1. Ac2NI3 (C2/m, #12): vdW-DF-cx volume 35.3 Å³/atom
2. NbSn2Bi (C2, #5): r2SCAN+rVV10 volume 26.6 Å³/atom
3. BiTe3 (R-3m, #166): r2SCAN+rVV10 volume 34.4 Å³/atom
4. InGa2Ge3 (P3m1, #156): r²SCAN volume 22.6 Å³/atom
5. ordered Hg0.5Zn0.5Sb (P21/m, #11): r2SCAN+rVV10 volume 28.0 Å³/atom
6. In33As28S7 (R3, #146): r2SCAN+rVV10 volume 28.1 Å³/atom
7. CsRaAs (F-43m): r²SCAN volume 46.8 Å³/atom
8. NaTi(CN2)2 (Pbcn, #60): r²SCAN volume 11.8 Å³/atom
9. Bi2HgSe4 (R-3m): r2SCAN+D4 volume 27.6 Å³/atom
10. Ru5B2 (Cm, #8): r²SCAN volume 11.6 Å³/atom
11. Ti3Nb2Mn5 (R-3m, #166), spin polarization neglected: r²SCAN volume 13.7 Å³/atom
12. Cs7(CN)Br6 (R3): r²SCAN volume 37.6 Å³/atom
13. Zr3Co3GeSi2 (P-62m, #189): r²SCAN volume 15.2 Å³/atom
14. Ti2NbSn (P42/mmc, #131): r²SCAN volume 18.3 Å³/atom
15. LuYCo2C2 (P-4m2, #115): r²SCAN volume 14.8 Å³/atom
16. YGeO3 (P-1, #2): r²SCAN volume 14.0 Å³/atom
17. TaNb2Se5 (Cmcm, #63): r2SCAN+rVV10 volume 20.6 Å³/atom
18. Nb3Fe8Zn (R3m, #160): r²SCAN volume 13.4 Å³/atom
19. Ba3Mn4Hg2As4 (I4/mmm): r²SCAN volume 25.2 Å³/atom
20. TiCrGe (I4/mmm, #139): r²SCAN volume 15.2 Å³/atom
21. K3BaNb2Mo2O12 (Fdd2, #43): r²SCAN volume 12.7 Å³/atom
22. Mg3Be4P4S (R-3m, #166): r2SCAN+rVV10 volume 14.7 Å³/atom
23. Mg2Fe2Se5 (Pca21, #29): r2SCAN+rVV10 volume 19.2 Å³/atom
24. FeInO3 (Pna21): r²SCAN volume 12.1 Å³/atom; vs lab value: FeInO3 (P63/mmc): volume = 11.67 Å³/atom (296 K, diffraction)